{"formula": "AgP2BiSe6", "case": "ultrathin sheet", "xc": "GLLB-SC", "calculated bandgap [eV]": 2.73}
{"formula": "ScYAl2N4", "sg": "Pm, #6", "xc": "r2SCAN", "calculated bandgap [eV]": 2.68}
{"formula": "GeSi5", "sg": "P3m1", "case": "+2.25% biaxial strain in the (0001) plane, other dimensions held", "xc": "GW (G0W0@PBE)", "calculated bandgap [eV]": 0.95}
{"formula": "Ta2CN", "sg": "P3m1, #156", "xc": "PBE", "calculated bandgap [eV]": 0.00}
{"formula": "Pb2SnTiO6", "sg": "P4/mmm, #123", "case": "at 3 gigapascals", "xc": "LDA", "calculated bandgap [eV]": 1.82}
{"formula": "InGa2SbAs2", "sg": "P3m1", "xc": "HSE06", "calculated bandgap [eV]": 0.00}
{"formula": "PbZnSe2", "case": "sheet, +4.5% biaxial strain in its plane", "xc": "PBE", "calculated bandgap [eV]": 0.32}
{"formula": "ordered TlCl0.5Br0.5", "sg": "P4mm, #99", "case": "using the Cs2ClBr cell parameters", "xc": "rSCAN", "calculated bandgap [eV]": 2.70}
{"formula": "ordered Ge0.5Si0.5O2", "sg": "C2, #5", "case": "at 12 gigapascals", "xc": "PBE+D3", "calculated bandgap [eV]": 4.23}
{"formula": "Ga4Al3As7", "sg": "R3m", "case": "R3m order with 43% unlike pairs", "xc": "PBEsol", "calculated bandgap [eV]": 0.76}
{"formula": "ordered SnS0.25Se0.25Te0.5", "sg": "Pmm2, #25", "xc": "PBE", "calculated bandgap [eV]": 0.00}
{"formula": "CaRu2P2", "sg": "I4/mmm, #139", "xc": "r2SCAN", "calculated bandgap [eV]": 0.00}
{"formula": "ordered In0.5Al0.5P0.5As0.5", "sg": "P3m1, #156", "xc": "GW (G0W0@PBE)", "calculated bandgap [eV]": 1.94}
{"formula": "ordered Mg0.5Zn0.5S0.5Se0.5", "sg": "R3m, #160", "case": "using the CdZnSSe cell parameters", "xc": "rev-vdW-DF2", "calculated bandgap [eV]": 1.57}
{"formula": "GeSiCSn", "sg": "Pmn21, #31", "xc": "rSCAN", "calculated bandgap [eV]": 0.00}
{"formula": "ZnSnO2", "sg": "I4mm, #107", "xc": "r²SCAN+D3(BJ)", "calculated bandgap [eV]": 1.74}
{"formula": "RbTaO3", "sg": "Amm2", "case": "on the lattice of KTaO3", "xc": "r2SCAN", "calculated bandgap [eV]": 2.62}
{"formula": "alpha-lead(II) oxide", "sg": "P4/nmm, #129", "xc": "rev-vdW-DF2", "calculated bandgap [eV]": 1.31, "experimental value": "band gap 1.92 eV (α-PbO litharge, tetragonal)"}
{"formula": "Ag9InAuBi", "sg": "P3m1, #156", "xc": "PBE", "calculated bandgap [eV]": 0.00}
{"formula": "TiGeSi2O8", "sg": "Immm, #71", "xc": "HSE06", "calculated bandgap [eV]": 3.43}
{"formula": "ordered Sr0.5Ca0.5F2", "sg": "P4/mmm, #123", "xc": "HSE06@PBE", "calculated bandgap [eV]": 8.88}
{"formula": "LaLuAl2O6", "sg": "I-42m, #121", "xc": "r2SCAN", "calculated bandgap [eV]": 4.37}
{"formula": "tungsten trisulfide", "sg": "P4/ncc, #130", "xc": "PBE0", "calculated bandgap [eV]": 2.09}
{"formula": "Al2TeSe", "case": "sheet", "xc": "LDA", "calculated bandgap [eV]": 1.70}
{"formula": "Sb2S2Te", "sg": "I4/mmm, #139", "case": "at 6 gigapascals", "xc": "PBE", "calculated bandgap [eV]": 0.00}
{"formula": "Mn5Si3-type Y5Si3", "xc": "LDA", "calculated bandgap [eV]": 0.00, "experimental value": "band gap 0 eV (a metal, no gap)"}
{"formula": "InScS3", "case": "ultrathin sheet", "xc": "PBEsol", "calculated bandgap [eV]": 0.67}
{"formula": "InGaN2", "sg": "P3m1", "case": "-0.5% uniaxial strain along [11-20]", "xc": "HSE06@PBE", "calculated bandgap [eV]": 1.34, "experimental value": "In0.5Ga0.5N (alloy, wurtzite, P63mc): band gap 1.75 eV (film, 295 K, optical absorption)"}
{"formula": "ordered Mg0.5Zn0.5Te", "sg": "R3m, #160", "xc": "PBE0@PBE", "calculated bandgap [eV]": 2.90}
{"formula": "La2LuAlO6", "sg": "C2/m, #12", "xc": "HSE06@PBE", "calculated bandgap [eV]": 5.94}
{"formula": "ordered GaSe0.5S0.5", "sg": "P3m1, #156", "case": "P3m1 site ordering, fraction of unlike pairs = 17%", "xc": "HSE06@PBE", "calculated bandgap [eV]": 1.78}
{"formula": "TaNbC", "sg": "P3m1", "case": "+4.5% biaxial strain in the (10-10) plane, other dimensions held", "xc": "PBEsol", "calculated bandgap [eV]": 0.00}